Calculated properties

Calculations on ordered Zn<sub>0.5</sub>Hg<sub>0.5</sub>Se<sub>0.5</sub>Te<sub>0.5</sub> in R3m with DFT-PBE yield a crystal density of 6.540 g cm⁻³, a ⟨d<sub>NN</sub>⟩ of 2.643 Å, a length of lattice vector a of 4.374 Å, a length of lattice vector c of 21.73 Å and a mean Zn-site bond distance (CN = 4) of 2.627 Å.

With DFT-PBEsol, we obtain for cubic BZO (at p = 4 GPa) a longitudinal wave velocity of the polycrystalline aggregate of 7.040 km/s, a transverse acoustic velocity v<sub>T</sub> in polycrystalline form of 4.016 km/s and a Debye characteristic temperature from elastic data of 547.8 K. Measurements on BaZrO3 (Pm-3m) at ambient pressure find a Debye temperature of 544 K (from elastic constants, ultrasonic pulse echo).